## 1T-tantalum disulphide, ultrathin sheet, number of layers: 4
DFT (LDA) results
work function φ: 5.36 eV
expt.: TaS2 (P-3m1): work function 5.2 eV